DFT results

Fr2HCl (space group R-3m), (11-20) surface, 14.2 Å film by DFT-HSE06 -> γ<sub>surf</sub> 0.17 J m-2
Sr3CaAu8Al4 (space group Imm2) by DFT-r2SCAN -> average distance between Sr and its 8 nearest neighbours 3.312 Å
V<sub>2</sub>SnPtS<sub>7</sub>Te (space group Cm) by DFT-HSE06 -> theoretical band gap 0.00 eV
HfCrRuAl(110) surface (space group F-43m), slab thickness = 15.4 Å by AM05 -> theoretical band gap 0.00 eV
La<sub>6</sub>Sn<sub>3</sub>O<sub>2</sub> (space group I4/mmm) by r2SCAN+D3(BJ) -> average volume per atom 28.8 Å³/atom
iridium gold telluride (Ir₂AuTe₄) (space group Fd3̄m) by optB88-vdW -> density of states within about 0.4 eV of the Fermi energy 0.398 states/eV per atom
Zr<sub>5</sub>N<sub>5</sub>O<sub>2</sub> (space group C2/m), neutral interstitial carbon atom, 36-atom cell, μ<sub>i</sub> = μ<sub>i</sub>(pure element) by DFT-r2SCAN -> formation energy 2.75 eV
Pt<sub>3</sub>Ni (space group I4/mmm) by MEAM (force field) -> average volume per atom 14.1 Å³/atom
Ag4GeSb3Te8 (space group R-3m), Se substituting for Te (next to 3 Ag and 3 Sb), 12.5% Se by DFT (LDA) -> density of states within about 0.4 eV of the Fermi energy 0.308 states/eV per atom
RbTe (space group P-62m), Bi substituting for Te (site 2 of 2), 1 in 18 by DFT-HSE06 (remark: doubtful: it includes the strain energy of another functional's geometry) -> substitution energy E<sub>sub</sub> 1.72 eV
alpha-cadmium diphosphide, tungsten-for-cadmium substitution, 1 in every 8 substituted by DFT-PBEsol -> substitution energy E<sub>sub</sub> 2.61 eV
CaMgAg<sub>5</sub>(100) surface (space group I-4m2), slab thickness = 7.1 Å by PET-OMat-S (machine-learned potential) -> γ<sub>surf</sub> 0.84 J m-2
chalcopyrite silver gallium sulfide (space group I-42d), sodium-for-gallium substitution, 1 in every 10 substituted by DFT-PBEsol -> theoretical width of the largest electronic gap close to E<sub>F</sub> 0.960 eV, theoretical ε(lowest unoccupied) − ε(highest occupied) 0.000 eV [experiment: undoped AgGaS2 (I-42d): band gap 2.64 eV (optical absorption edge)]
Ce<sub>3</sub>TiSb<sub>5</sub> (space group P6<sub>3</sub>/mcm) by v2-sregTM -> density of states within about 0.4 eV of the Fermi energy 1.087 states/eV per atom, DOS spin polarization near E<sub>F</sub> 60.19 %, maximum local spin moment 0.809 μ_B [experiment: ordered moment 2.15 μB (for Ce, 1.5 K, neutron powder diffraction)]
Ta<sub>2</sub>CN (space group P-6m2) by DFT-r2SCAN -> ΔH<sub>f</sub> -0.85 eV per atom
VTlF2, (11-20) film, about 10 Å thick (on the ordered crystal's own axes) by DFT-PBEsol -> density of states within about 0.2 eV of the Fermi energy 0.425 states/eV per atom, DOS spin polarization near E<sub>F</sub> 59.69 %, maximum local spin moment 2.333 μ_B